First-principles data

Calculations on the (010) surface plane of sinoite (disilicon dinitride oxide) (slab thickness = 8.3 Å) with PW91 yield an E_vac − E_VBM of 6.6 eV.
Calculations on a 2D form of orthorhombic SnO (tin monoxide) [Pmn21, no. 31] (number of layers: 4) with PBE+D3(BJ) yield an E_vac − E_VBM of 4.9 eV. In the lab, SnO (P4/nmm) shows an ionisation energy of 4.65 eV (film, p-type, measured in air, photoelectron spectroscopy in air).
With DFT-r2SCAN, we obtain for the (110) surface plane of tetragonal ThGeO4 (thorium germanate) [I41/amd, no. 141] (slab thickness = 12.8 Å) an E_vac − E_VBM of 7.3 eV.
Calculations on the zinc-blende mercury sulfide (110) surface (slab thickness = 16.7 Å) with PBEsol+D3(BJ) yield an E_vac − E_VBM of 5.6 eV. As measured, HgS (phase not stated) has an ionisation energy of 5.9 eV (photoelectric threshold).
Calculations on a 2D form of orthorhombic germanium selenide (number of layers: 4) with DFT-r2SCAN yield an E_vac − E_VBM of 4.7 eV. Experimentally, GeSe (orthorhombic (GeS-type, Pnma)) has an ionisation energy of 5.47 eV (photoemission).
Calculations on the wurtzite indium phosphide (10-10) surface (slab thickness = 10.9 Å) with DFT-PBE yield an E_vac − E_VBM of 5.2 eV. Measurements on InP (phase not stated) find an ionisation energy of 5.69 eV (photothreshold).
With MS2, we obtain for the tetragonal AlInSc3N5 (110) surface [I4mm, no. 107] (slab thickness = 4.5 Å) an E_vac − E_VBM of 3.8 eV.
With HSE06@PBE, we obtain for the rhombohedral InAlN2 (11-20) surface [R3m, no. 160] (slab thickness = 6.6 Å) an E_vac − E_VBM of 6.1 eV.
Calculations on the hexagonal Ga2InP3 (10-10) surface [P63mc, no. 186] (slab thickness = 3.4 Å) with DFT-PBEsol yield an E_vac − E_VBM of 5.3 eV.
With DFT-PBEsol, we obtain for the tetragonal GeSiO4 (100) surface [P-421m, no. 113] (slab thickness = 6.5 Å) an E_vac − E_VBM of 8.3 eV.
With r2SCAN+D3(BJ), we obtain for a 2D form of monoclinic ZrHfS3Te [Cm, no. 8] (1 ML) an E_vac − E_VBM of 5.2 eV.
With DFT-PBEsol, we obtain for the rhombohedral Al3GaSb4 (11-20) surface [R3m, no. 160] (slab thickness = 10.9 Å) an E_vac − E_VBM of 4.8 eV.